First-principles data

We ran PBE+D3(BJ) on the S<sub>Se</sub> defect (site 3 of 4) in GaIn<sub>3</sub>Se<sub>4</sub> [P3m1, no. 156] (1 in 16) and found that its lattice constant a is 3.950 Å, its lattice constant c is 16.68 Å, its mean distance from the doped site to its 3 nearest neighbours is 2.541 Å and its change in volume per atom is -0.624 %.
When Pb<sub>2</sub>K<sub>2</sub>Si<sub>2</sub>O<sub>7</sub> [P-3, no. 147] is calculated with DFT-PBE, the lattice constant a is 5.735 Å, the lattice constant c is 7.855 Å, the density is 4.904 g/cm³, the mean distance to the nearest neighbour is 1.930 Å and the shortest distance between two atoms is 1.652 Å. When Pb2K2Si2O7 (P-3) is measured, a = 5.63, c = 7.59 Å (powder, X-ray diffraction).
We ran DFT-PBE on LuLa<sub>3</sub>O<sub>6</sub> [P3m1, no. 156] and found that its lattice constant a is 3.856 Å, its lattice constant c is 12.15 Å, its density is 7.300 g/cm³, its mean distance to the nearest neighbour is 2.354 Å and its shortest distance between two atoms is 2.145 Å.
When substitutional vanadium on the tin site (site 4 of 4) in Sn<sub>2</sub>S<sub>3</sub>Se [P3m1, no. 156] (1 in 12) is calculated with PBE+D3(BJ), the lattice constant a is 3.694 Å, the lattice constant c is 23.24 Å, the mean distance from the doped site to its 6 nearest neighbours is 2.403 Å and the change in volume per atom is -1.850 %.
When GeHf<sub>5</sub>N<sub>8</sub> [Pm, no. 6] is calculated with DFT-PBEsol, the lattice constant a is 7.976 Å, the lattice constant b is 3.470 Å and the lattice constant c is 8.480 Å.
When Cs2Li2SiO4 [P-1] is calculated with DFT-PBE, the lattice constant a is 5.598 Å, the lattice constant b is 5.802 Å, the lattice constant c is 9.518 Å, the density is 4.120 g/cm³, the mean distance to the nearest neighbour is 2.020 Å and the mean distance from Li to its 4 nearest neighbours is 2.016 Å. Experimentally, it has a = 5.581 Å (powder, Guinier-Simon X-ray diffraction, on the paper's own axes).
When Zn<sub>3</sub>CdMg<sub>2</sub>O<sub>6</sub> [P3m1, no. 156] is calculated with DFT-PBE, the lattice constant a is 3.337 Å and the lattice constant c is 16.16 Å.
We ran DFT-PBE on RuBiO<sub>3</sub> [R3c, no. 161] and found that its lattice constant a is 5.796 Å and its lattice constant c is 12.73 Å.
We ran DFT-PBEsol on ScMg<sub>4</sub>RbAs<sub>4</sub> [P2/m, no. 10] and found that its lattice constant a is 7.056 Å, its lattice constant b is 4.324 Å and its lattice constant c is 7.647 Å.
We ran DFT-PBEsol on silver copper sulfide [Cmcm, no. 63] and found that its lattice constant a is 3.916 Å, its lattice constant b is 6.753 Å, its lattice constant c is 8.056 Å, its density is 6.344 g/cm³, its mean distance to the nearest neighbour is 2.304 Å and its shortest distance between two atoms is 2.250 Å. As measured, it has a = 4.06, b = 6.66, c = 7.99 Å (diffraction, on the paper's own axes) and a density of 6.26 g/cm³ (stromeyerite, calculated from X-ray cell).
We ran DFT-PBEsol on P substituting for O (site 1 of 2) in SnSiO4 [C2221] (12.5% P) and found that its lattice constant a is 7.563 Å, its lattice constant b is 7.669 Å, its lattice constant c is 7.472 Å, its mean distance from the doped site to its nearest neighbour is 2.238 Å and its change in volume per atom is 10.36 %.
When Ga<sub>7</sub>As<sub>3</sub>Sb<sub>4</sub> [P1, no. 1] is calculated with DFT (r2SCAN), the lattice constant a is 4.204 Å, the lattice constant b is 9.352 Å and the lattice constant c is 10.28 Å.
We ran DFT (r2SCAN) on the W<sub>Ta</sub> defect in tantalum(V) oxide [Pbam, no. 55] (1 in 8) and found that its lattice constant a is 5.630 Å, its lattice constant b is 12.00 Å, its lattice constant c is 3.572 Å, its mean distance from the doped site to its 5 nearest neighbours is 1.885 Å and its change in volume per atom is -0.213 %.
We ran DFT (r2SCAN) on rhombohedral Sb [R-3m] and found that its lattice constant a is 4.345 Å, its lattice constant c is 11.56 Å, its density is 6.420 g/cm³, its mean distance to the nearest neighbour is 2.928 Å and its shortest distance between two atoms is 2.928 Å. Experimentally, it has a = 4.307, c = 11.273 Å (rhombohedral, hexagonal axes) and a density of 6.69 g/cm³ (grey).
When Pt substituting for Ru in hcp Ru [P63/mmc] (1 in 36) is calculated with DFT-PBE, the lattice constant a is 2.723 Å, the lattice constant c is 4.298 Å, the mean distance from the doped site to its 12 nearest neighbours is 2.720 Å and the change in volume per atom is 0.340 %.
When an isolated sheet of Sn<sub>2</sub>S<sub>2</sub>TeSe is calculated with DFT-PBEsol, the lattice constant a is 3.753 Å, the mean distance to the nearest neighbour is 2.654 Å, the height between the outermost atoms is 3.358 Å, the mean distance from Se to its 3 nearest neighbours is 2.684 Å and the mean distance from Te to its 3 nearest neighbours is 2.907 Å.
We ran DFT-PBE on Ti<sub>2</sub>CN [R-3m, no. 166] and found that its lattice constant a is 3.030 Å and its lattice constant c is 14.89 Å.
We ran DFT-PBEsol on the Nb<sub>Fe</sub> defect in alpha-iron (1 in 32) and found that its lattice constant a is 2.806 Å, its mean distance from the doped site to its 8 nearest neighbours is 2.484 Å and its change in volume per atom is 2.069 %.
When zirconium germanate [I4<sub>1</sub>/a, no. 88] is calculated with DFT-PBEsol, the lattice constant a is 4.872 Å, the lattice constant c is 10.52 Å, the density is 6.059 g/cm³, the mean distance to the nearest neighbour is 1.849 Å and the shortest distance between two atoms is 1.793 Å. When ZrGeO4 (I41/a) is measured, a = 4.866, c = 10.55 Å.
When Ta substituting for W in WMoTe4 [P-6m2] (1 in 4) is calculated with rev-vdW-DF2, the lattice constant a is 3.557 Å, the lattice constant c is 13.95 Å, the mean distance from the doped site to its 6 nearest neighbours is 2.773 Å and the change in volume per atom is 0.231 %.
We ran DFT (r2SCAN) on TaWN2 [P-6m2] and found that its lattice constant a is 2.901 Å and its lattice constant c is 5.774 Å.
When AlInPSb [P3m1, no. 156] is calculated with DFT-PBEsol, the lattice constant a is 4.251 Å and the lattice constant c is 6.958 Å.
We ran DFT-PBEsol on Fe substituting for Ni in ZrNi2 [Fd-3m] (25% Fe) and found that its lattice constant a is 6.861 Å, its mean distance from the doped site to its 6 nearest neighbours is 2.435 Å and its change in volume per atom is -0.478 %.
We ran PBE+D3(BJ) on ZrHf<sub>2</sub>S<sub>3</sub>Se<sub>3</sub> [Cm, no. 8] and found that its lattice constant a is 13.49 Å, its lattice constant b is 3.671 Å, its lattice constant c is 8.639 Å, its density is 6.268 g/cm³, its mean distance to the nearest neighbour is 2.582 Å and its β of the conventional cell is 104.7 °.